{"compound": "BaScCuTe3", "space_group": "Cmcm", "method": "r²SCAN", "average volume per atom [Å³ per atom]": 29.6}
{"compound": "Y2SiSe", "space_group": "R-3m", "method": "r²SCAN-L", "average volume per atom [Å³ per atom]": 24.7}
{"compound": "Pd3InCu2", "space_group": "P-3m1", "method": "HSE", "average volume per atom [Å³ per atom]": 15.3}
{"compound": "GeTe3", "space_group": "P4/mmm", "method": "MS-PBEl", "average volume per atom [Å³ per atom]": 29.4}
{"compound": "NbTaW2Mo4", "space_group": "P4/mmm", "method": "PET-MAD-S 1.6 (machine-learned potential)", "average volume per atom [Å³ per atom]": 16.3}
{"compound": "TiPt2S2Se4", "space_group": "P3m1", "method": "GFN1-xTB (tight binding)", "remark": "doubtful: it relaxed to a cell whose proportions differ from the given one's by over 8%", "average volume per atom [Å³ per atom]": 17.9}
{"compound": "VAg3Cu2", "space_group": "P4/mmm", "method": "GGA-PBEsol", "remark": "not the ground state; doubtful", "average volume per atom [Å³ per atom]": 14.3}
{"compound": "Ta2Zr3VN6", "space_group": "P-6m2", "method": "optPBE-vdW", "average volume per atom [Å³ per atom]": 11.2}
{"compound": "Zr2TiHfO8", "space_group": "Imm2", "method": "HSE", "average volume per atom [Å³ per atom]": 12.0}
{"compound": "Ag2GeTe2S", "space_group": "Cmc21", "method": "r²SCAN-L", "average volume per atom [Å³ per atom]": 28.3}
{"compound": "Sr2IrRuFe2Pb4", "space_group": "C222", "method": "r²SCAN", "remark": "doubtful", "average volume per atom [Å³ per atom]": 24.1}
{"compound": "β-RbCuC2", "method": "SCAN", "average volume per atom [Å³ per atom]": 24.5, "experiment": "volume 24.47 Å³/atom (diffraction)"}
{"compound": "Ir5Al4Ge", "space_group": "P4/mmm", "system": "-2% uniaxial strain along [110]", "method": "r²SCAN", "average volume per atom [Å³ per atom]": 13.6}
{"compound": "Ga2AsSb", "space_group": "P3m1", "system": "at 2 GPa", "method": "r²SCAN", "average volume per atom [Å³ per atom]": 25.0}
{"compound": "SiGeO4", "space_group": "Cm", "method": "r²SCAN", "average volume per atom [Å³ per atom]": 16.4}
{"compound": "antiperovskite Co3AlC", "method": "HSE", "average volume per atom [Å³ per atom]": 9.8}
{"compound": "Ti4Ta4Se3S", "space_group": "I4mm", "method": "rVV10", "average volume per atom [Å³ per atom]": 18.8}
{"compound": "CuAsS", "space_group": "P-3m1", "system": "-0.8% biaxial strain in the (10-10) plane", "method": "r²SCAN", "average volume per atom [Å³ per atom]": 19.1, "experiment": "unstrained CuAsS (Pnma): volume 19.37 Å³/atom (diffraction)"}
{"compound": "Hf2Sn", "space_group": "I4/mmm", "method": "r²SCAN", "average volume per atom [Å³ per atom]": 21.6}
{"compound": "KRhO2", "space_group": "P63/mmc", "method": "r²SCAN", "average volume per atom [Å³ per atom]": 12.6}
{"compound": "Sr4Li3AgAs4", "space_group": "Imm2", "method": "GGA-PBEsol", "average volume per atom [Å³ per atom]": 23.3}
{"compound": "In2Si2O7", "space_group": "C2/m", "method": "optB86b-vdW", "average volume per atom [Å³ per atom]": 12.2, "experiment": "volume 11.89 Å³/atom (300 K, diffraction)"}
{"compound": "CaIn2Ge2", "space_group": "P-3m1", "method": "PET-OMAD-S (machine-learned potential)", "average volume per atom [Å³ per atom]": 24.5}
{"compound": "Cd5STe4", "space_group": "R3m", "system": "+1.6% uniaxial strain along [1-100]", "method": "Stillinger-Weber (force field)", "average volume per atom [Å³ per atom]": 32.2}
{"compound": "Rh", "space_group": "P63/mmc", "system": "-2% biaxial strain in the (0001) plane", "method": "r²SCAN+SOC", "average volume per atom [Å³ per atom]": 13.4, "experiment": "unstrained Rh (Fm-3m): volume 13.75 Å³/atom (diffraction)"}
{"compound": "Ga2Al3P3N2", "space_group": "R3m", "method": "r²SCAN", "average volume per atom [Å³ per atom]": 16.4}
{"compound": "CaPtPb2O6", "space_group": "Cmmm", "method": "r²SCAN+SOC", "average volume per atom [Å³ per atom]": 14.1}
{"compound": "CuAl", "space_group": "Pmma", "method": "PET-OMAD-S (machine-learned potential)", "average volume per atom [Å³ per atom]": 13.0, "experiment": "CuAl (C2/m): volume 14.03 Å³/atom (diffraction)"}
{"compound": "Sc2Zr2Si3GeAs4", "space_group": "Fmm2", "method": "HSE12s", "average volume per atom [Å³ per atom]": 18.3}
{"compound": "GaAl5P6", "space_group": "C222", "method": "rev-vdW-DF2", "average volume per atom [Å³ per atom]": 20.8}
{"compound": "cubic Laves phase NbCr2", "system": "-1.2% uniaxial strain along [110]", "method": "GGA-PBEsol", "average volume per atom [Å³ per atom]": 13.5, "experiment": "unstrained NbCr2 (Fd-3m): volume 14.13 Å³/atom (diffraction)"}
{"compound": "Ga2Al3As2Sb3", "space_group": "R3m", "system": "at 1.5 GPa", "method": "r²SCAN", "average volume per atom [Å³ per atom]": 25.9}